Computed values

SevenNet-0+D3(BJ) (machine-learned potential) predicts that monoclinic BiSbSe2Te (P2/m, no. 10) has a V/N of 28.9 Å3/atom.
GGA-PBEsol predicts that trigonal ZnCd2STe2 (P3m1, no. 156) has a V/N of 28.6 Å3/atom.
PET-OMat-S (machine-learned potential) gives Sc2In4AlGaN8 (Amm2) (remark: doubtful: the cells may differ in a second way, such as a distortion that only some of them made, so their differences needn't come from the stated change) a V/N of 11.9 Å3/atom.
GGA-PBE gives AlAs a V/N of 23.6 Å3/atom. Experiment gives it a volume of 22.67 Å³/atom (diffraction).
PET-OMat-S (machine-learned potential) predicts that trigonal AlIn2P2As (P3m1, no. 156) has a V/N of 25.4 Å3/atom.
DFT-LDA predicts that tetragonal Fe2LaSi2 (I4/mmm, no. 139) has a V/N of 15.5 Å3/atom.
PET-OMat-S (machine-learned potential) gives Ru2PAs (Pmc21) a V/N of 14.7 Å3/atom.
GGA-PBEsol gives monoclinic In2CuLiF8 (C2/m, no. 12) a V/N of 13.0 Å3/atom.
PBEsol+D3 predicts that Ga4As3P (P-43m) has a V/N of 22.0 Å3/atom.
GGA-PBEsol predicts that orthorhombic ordered Zn0.25Cd0.75As2 (C222, no. 21) has a V/N of 23.6 Å3/atom.
MACE-MPA-0 (machine-learned potential) gives orthorhombic SnTiO4 (Cmmm, no. 65) a V/N of 11.6 Å3/atom.
PET-OMat-S (machine-learned potential) predicts that monoclinic Ni2PdPtSi3Ge (Pm, no. 6) has a V/N of 14.0 Å3/atom.